Computed values

Within DFT (PBEsol), LiHfPtTl (F-43m) is found to have an E<sub>f</sub> of -0.56 eV/atom.
PbC<sub>2</sub>Si<sub>5</sub> (Cm, No. 8) was studied in r2SCAN meta-GGA, where its lowest zone-centre optic mode frequency (negative when imaginary) equals 57.36 1/cm.
SbGeSi<sub>6</sub> (R3, No. 146) was studied in DFT (PBEsol), where its electronic density of states near the Fermi level (within about 0.2 eV) equals 0.328 states/eV per atom, its isotropic shear modulus μ (Hill approximation) equals 33.37 GPa, its Young's modulus (Voigt–Reuss–Hill average) equals 86.66 GPa, its single-crystal elastic constant C11 equals 102.5 GPa, its single-crystal elastic constant C12 equals 49.38 GPa and its single-crystal elastic constant C13 equals 53.12 GPa.
BeHg<sub>4</sub>S<sub>4</sub>Se (R3m, No. 160) was studied in r2SCAN+D4, where its E<sub>f</sub> equals -0.35 eV/atom.
Within PET-OMat-S (machine-learned potential), SnGe3 (Imm2) is found to have a highest zone-center phonon frequency of the computed cell of 250.7 1/cm.
In the lab, unstrained C (diamond, Fd-3m) shows an electronic permittivity of 5.66 (square of optical refractive index) and a refractive index of 2.4 (optical). In the lab, unstrained C (graphite, P63/mmc) shows a size of the birefringence of 0.5 (single crystal). Within r2SCAN+D4, diamond (carbon) (+1.2% uniaxial strain along [111]) is found to have a lowest zone-centre optic mode frequency (negative when imaginary) of 1293 1/cm, a mean electronic dielectric constant ε<sub>∞</sub> of 5.793, a long-wavelength index of refraction (isotropic average) of 2.407 and a birefringence (n<sub>e</sub> − n<sub>o</sub>) of 0.034.
Be2Cd4SeTe5 (P3m1) was studied in DFT (PBEsol), where its lowest zone-centre optic mode frequency (negative when imaginary) equals 17.42 1/cm, its Tr(κ<sub>L</sub>)/3 at 300 K equals 3.257 W/(m K) and its average lattice thermal conductivity of the isotopically pure crystal at 300 K equals 3.330 W/(m K).
Within SCAN, tetragonal molybdenum digermanide is found to have an E<sub>f</sub> of -0.21 eV/atom.
GeSi<sub>7</sub> (P3m1, No. 156) (-0.5% biaxial strain in the (10-10) plane) was studied in DFT (PBEsol), where its E<sub>strained</sub> − E<sub>unstrained</sub> equals 0.672 meV/atom and its average in-plane stress (tensile positive) equals -1.058 GPa.
MgLuCu<sub>3</sub>Ag (R3m, No. 160) (on the lattice of MgScCu3Ag) was studied in r2SCAN meta-GGA, where its lowest zone-centre optic mode frequency (negative when imaginary) equals 88.43 1/cm.
Zr<sub>2</sub>HfNbSe<sub>8</sub> (C2/m, No. 12) (+2% biaxial strain in the (100) plane, other dimensions held) was studied in optB86b-vdW, where its electronic density of states near the Fermi level (within about 0.4 eV) equals 0.380 states/eV per atom.
Mg<sub>4</sub>NbO<sub>5</sub> (I4/m, No. 87) was studied in r2SCAN meta-GGA, where its E<sub>f</sub> equals -2.45 eV/atom.
BaCaMgTe<sub>3</sub> (Cmcm, No. 63) (+3% biaxial strain in the (100) plane) was studied in r2SCAN meta-GGA, where its unit-cell edge length a equals 4.553 Å, its b equals 15.79 Å, its lattice parameter c equals 12.20 Å, its density equals 4.427 g/cm^3, its average nearest-neighbor distance equals 2.991 Å and its shortest Ba–X distance (X in the first shell) equals 3.601 Å.
KGaC<sub>2</sub>O<sub>6</sub> (R-3, No. 148) was studied in DFT-LDA (remark: doubtful), where its directional harmonic mean hole mass ⟨1/m<sub>h</sub>*⟩⁻¹ equals 3.474 mₑ.
Cs2RbMg3H9 (R-3m) was studied in LC-ωPBE, where its mean atomic volume equals 16.0 Å^3/atom.
Ti<sub>6</sub>NiAs<sub>2</sub> (P-62m, No. 189) was studied in HSE06 hybrid DFT, where its mean atomic volume equals 15.3 Å^3/atom.
Within DFT-LDA, Ga<sub>2</sub>AlB<sub>2</sub>As<sub>5</sub> (R3m, No. 160) (remark: doubtful: the gap is so narrow that the bands may be inverted) is found to have a directional harmonic mean hole mass ⟨1/m<sub>h</sub>*⟩⁻¹ of 0.162 mₑ.
Within revTPSS, BaMgCu (P-6m2) is found to have a calculated band gap E<sub>g</sub> of 0.00 eV.
WMoSi<sub>3</sub>C<sub>5</sub> (R3m, No. 160) was studied in DFT-LDA, where its electronic density of states near the Fermi level (within about 0.2 eV) equals 0.323 states/eV per atom.
In experiments on LaWN3 (R3c), the smallest direct gap is 2.2 eV (powder). lanthanum tungsten nitride (Pmc2<sub>1</sub>, No. 26) was studied in r2SCAN meta-GGA, where its calculated E<sub>g</sub>^dir equals 1.358 eV.
Within DFT-LDA, TaSi<sub>4</sub>C<sub>3</sub>Ge<sub>2</sub> (Cm, No. 8) is found to have an electronic density of states near the Fermi level (within about 0.2 eV) of 0.350 states/eV per atom.
Within DFT (PBEsol), TiIrCoGe (I-4m2, No. 119) is found to have an E<sub>f</sub> of -0.60 eV/atom.
InFeB<sub>2</sub>O<sub>6</sub> (R-3, No. 148) was studied in HSE06 hybrid DFT (remark: not the ground state), where its calculated band gap E<sub>g</sub> equals 3.56 eV.
CuHg<sub>2</sub>BSe<sub>2</sub>S<sub>2</sub> (Pmn2<sub>1</sub>, No. 31) was studied in HSE06 hybrid DFT, where its effective mass of electrons equals 0.13 mₑ.